## Ca2N (dicalcium nitride) (R-3m, No. 166), (11-20) slab, d_slab = 8.9 Å
WC results
E_vac − EF: 2.34 eV
experiment: Ca2N (R-3m): work function 3.5 eV (photoemission)

## Ba2PtH6 (Cmce), (110) surface, 5.4 Å film
DFT-HSE06 results
ionization potential (IP): 4.30 eV

## ordered Hf0.25Ti0.75O2 (Cm, No. 8), Nb_{Ti} center (11-fold site), with 16.7% niobium
r2SCANh results
theoretical widest DOS gap near the Fermi level EF: 3.691 eV
theoretical occupied-unoccupied gap: 0.000 eV

## PtTe (R-3m, No. 166), two-dimensional (2D) nanosheet, layer number N = 1
r2SCAN+D3(BJ) results
mean nearest-neighbor separation: 2.597 Å
vertical distance between the top and bottom atoms: 4.013 Å
a-axis lattice constant: 3.937 Å